DFT results

| Formula | Space group | System | Theory | Remark | Result | experiment |
|---|---|---|---|---|---|---|
| VCu2 | Cmcm | - | PBEsol | - | K0 183 GPa | - |
| AlBAs2 | R3m | +2% biaxial strain in the (0001) plane, other dimensions held | PBEsol | - | average nearest-neighbor distance ⟨dNN⟩ 2.201 Å; shortest Al–neighbor distance in the first coordination shell 2.383 Å; first-shell Al bond distance (max.) 2.483 Å | - |
| K2CdO2 | I4/mmm | - | LDA | - | average volume per atom 19.4 Å3/atom | K2CdO2 (Pbcn): volume = 19.20 Å³/atom (diffraction) |
| TaNiSi | F-43m | at 5 GPa | r²SCAN | - | density of states within about 0.2 eV of the Fermi energy 0.687 states/eV per atom; Fermi-surface average of vF 4.035 10⁵ m/s; Drude plasma energy ħω_p averaged over directions 4.834 eV; ρ × λ (directional average) 9.243 10⁻¹⁶ Ω m² | - |
| La2SbSe | R-3m | on the lattice of La2AsSe | HSE06 | - | density of states within about 0.2 eV of the Fermi energy 0.333 states/eV per atom; Fermi-surface average of vF 7.283 10⁵ m/s | - |
| Pd | Fm-3m | +1.6% uniaxial strain along [111] | optB88-vdW | - | density of states within about 0.2 eV of the Fermi energy 2.303 states/eV per atom; Fermi-surface average of vF 2.784 10⁵ m/s; Drude plasma energy ħω_p averaged over directions 7.096 eV; in-plane Drude plasma frequency 7.228 eV; intraband plasma frequency ωp (E ∥ c) 6.826 eV; ρ × λ (directional average) 4.396 10⁻¹⁶ Ω m² | unstrained Pd (Fm-3m): plasma energy = 5.5 eV, plasma energy = 6.5 eV (crystalline, Drude fit), plasma energy = 5.67 eV (from infrared Drude fit, optical) |
| CuHgAl4 | P4/mmm | - | WC | - | density of states within about 0.4 eV of the Fermi energy 0.311 states/eV per atom; ω_max(Γ) of the simulation cell 342.5 cm⁻¹ | - |
| gallium(III) telluride | C2/m | - | rVV10 | - | E_form -0.19 eV atom⁻¹ | Ga2Te3 (F-43m): formation enthalpy = -193 kJ/mol (298 K, calorimetry) |
| orthorhombic lanthanum yttrium oxide | Pnma | at 3 GPa | PET-OMAD-S (machine-learned potential) | - | average volume per atom 14.9 Å3/atom | - |
| Nb6Cu3Ag | Amm2 | -0.75% biaxial strain in the (010) plane | SG4 | - | density of states within about 0.2 eV of the Fermi energy 0.610 states/eV per atom | - |
| MgHgZn3S5 | R3m | - | SG4 | - | electron band mass 0.16 mₑ | - |
| CuAlGaS3Br | Cm | - | r²SCAN | - | average volume per atom 21.6 Å3/atom | - |
| B7P2As3Sb2 | R3m | - | PET-MAD-S 1.6 (machine-learned potential) | - | K0 133 GPa | - |
| Zr2RuRh | Fm-3m | - | PBEsol | - | average volume per atom 17.1 Å3/atom | - |
| W3Ti | Ama2 | - | PBEsol | doubtful | density of states within about 0.2 eV of the Fermi energy 0.894 states/eV per atom | - |
| TiNbWAl | P4mm | at 5 GPa | HSE06 | without LO-TO splitting | highest Γ-point phonon frequency 329 cm⁻¹ | - |
| Mg6TiO8 | Fm-3m | -0.75% uniaxial strain along [001] | SevenNet-0 (machine-learned potential) | - | lowest zone-centre optic mode frequency (negative when imaginary) 157.7 cm⁻¹ | - |
| Rb2N3I | P4/mbm | - | HSE06 | - | E_form -0.62 eV atom⁻¹ | - |
| YCoC2 | Amm2 | - | SCAN+rVV10 | - | density of states within about 0.2 eV of the Fermi energy 0.355 states/eV per atom; Fermi-surface average of vF 2.315 10⁵ m/s | - |
| Sn4SiGe3 | Cm | - | r²SCAN | - | average volume per atom 28.3 Å3/atom | - |
| TiTaCuC | R3m | - | TM | - | E_form -0.37 eV atom⁻¹ | - |
| NiCuIn | Imma | - | SevenNet-0 (machine-learned potential) | - | G_VRH 37.99 GPa; Young's modulus E in the Hill approximation 102.0 GPa; Poisson's ratio (Hill) 0.342; longitudinal sound speed in the polycrystalline material 4.484 km s⁻¹; speed of sound (shear waves, polycrystal) 2.198 km s⁻¹; Debye temperature ΘD from the average sound velocity 287.6 K | - |
| Al2TeSe4 | I4/m | - | AK13 | - | mean high-frequency relative permittivity 6.652; orientationally averaged refractive index in the long-wavelength limit 2.579 | - |
| LaPtSbO6 | P312 | +1.6% biaxial strain in the (0001) plane | PBEsol | - | average volume per atom 14.0 Å3/atom | - |